Simulation summary

formula  space group  case  theory  V/N [Å³/atom]  lab value
C<sub>4</sub>CaZr  P-1  ordering with P-1 symmetry, 50% of pairs unlike  DFT (PBEsol)  12.7  -
ordered Cd<sub>0.5</sub>Zn<sub>0.5</sub>O  Cm  under biaxial strain of -1.5% in the (001) plane  DFT (r2SCAN)  13.9  -
C<sub>5</sub>NbTa<sub>2</sub>V<sub>2</sub>  Immm  -  MACE-MPA-0 (machine-learned potential)  10.5  -
CSi<sub>9</sub>  I-4m2  -  SevenNet-l3i5 (machine-learned potential)  18.3  -
Ni (nickel)  -  -  revPBE  11.1  volume 10.94 Å³/atom (diffraction)
Au<sub>3</sub>LuPtZr  Cm  -  DFT (PBE)  19.3  -
CoHfNiSi<sub>2</sub>  P4<sub>2</sub>/mmc  -  MACE-MPA-0 (machine-learned potential)  13.6  -
Cu<sub>4</sub>OS  P-43m  ε_[111] = -1%, uniaxial  DFT (PBEsol)  15.6  -
CoMnS<sub>2</sub>  R-3m  -  DFT (PBEsol)  13.5  -
HfSi<sub>2</sub> (hafnium disilicide)  Fm-3m  -  PET-MAD-S 1.6 (machine-learned potential)  20.5  HfSi2 (Cmcm): volume 16.23 Å³/atom (diffraction)
MoTi  Cmmm  pressurized to 12 GPa  PET-OMat-S (machine-learned potential)  15.0  -
ordered Ta<sub>0.2</sub>Nb<sub>0.8</sub>N  C2/m  pressurized to 10 GPa  DFT (r2SCAN)  10.5  -